Simulation summary

crystal & symmetry & system & functional & remark & me* [m_0] & lab value \\
\hline
Ba2CoSe2O6Cl2 & Pnnm & -1.5% uniaxial strain along [010], other dimensions held & DFT (PBEsol) & doubtful & 5.56 & - \\
InGa6AlN8 & Cm & -3% uniaxial strain along [100] & PBEsol+D3(BJ) & - & 0.18 & - \\
Hf3SnO8 & P3m1 & - & DFT-LDA & - & 1.07 & - \\
SiGe3S8 & C2 & - & DFT (PBEsol) & - & 0.56 & - \\
Al5InGa2Sb2As6 & Pm & -1% uniaxial strain along [010] & DFT (PBEsol) & - & 0.07 & - \\
willemite-II trisilicon tetranitride & - & shear strain of +1.12% between the [001] and [110] directions & r²SCAN+D4 & doubtful & 0.60 & Si3N4 (amorphous): electron mass = 0.5 m_e (film, approximate value) \\
B2Nb2SO7 & Cm & - & DFT (PBE) & - & 1.84 & - \\
Zn3CdS4 & P3m1 & - & DFT (PBE) & - & 0.16 & - \\
Y6ScGaN8 & P2/m & - & DFT (PBEsol) & doubtful: the gap is so narrow that the bands may be inverted & 0.17 & - \\
LiCuS & P63/mmc & +3% biaxial strain in the (0001) plane & PBE+D3 & - & 0.19 & - \\
WMoSe4 & - & sheet, +2.25% uniaxial strain along a shortest lattice vector & revPBE & - & 0.43 & - \\
InGa7Se7S & P3m1 & +2.25% shear strain between [1-100] and [0001] & PBE+D3(BJ) & - & 0.12 & - \\
Ti8CaSr7O24 & Pm-3m & -1% (111) biaxial strain & DFT (PBE) & - & 0.57 & - \\
wurtzite ZnTe & P63mc & - & PBE+SOC & - & 0.08 & ZnTe (phase not stated): electron mass = 0.122 m_e (3.5 K, cyclotron resonance) \\
Si2GeN4 & P21/m & - & WC & doubtful & 0.50 & - \\
Li7AgO4 & R-3m & - & DFT (PBEsol) & - & 0.86 & - \\
Sn2SSe3 & P3m1 & -2.25% biaxial strain in (0001), no Poisson relaxation & mBJ & - & 0.33 & - \\
Mo4Se3S5 & Cm & -1.2% biaxial strain in the (100) plane & r²SCAN+rVV10 & doubtful & 0.55 & - \\
Ba2Na2H3F3 & P-4m2 & external pressure of 12 GPa & mBJ & - & 0.99 & - \\
SnSi5N8 & R-3m & - & GFN1-xTB (tight binding) & - & 0.29 & - \\
cubic strontium titanium trioxide & - & +2% axial strain along [001] at fixed cross-section & vdW-DF & - & 0.62 & SrTiO3 (Pm-3m): electron mass = 1.8 mₑ (roughly, a density-of-states mass, at light doping, below 9 K, from the electronic specific heat, on Nb-doped single crystals) \\
K6O2BrI & P4/mmm & - & r2SCAN meta-GGA & - & 0.37 & - \\
hexagonal boron nitride & - & +2.4% biaxial strain in (0001), no Poisson relaxation & non-SCC DFTB+LJ (tight binding) & - & 0.62 & - \\
NbScCa2O6 & Pmm2 & - & rSCAN & doubtful & 1.06 & - \\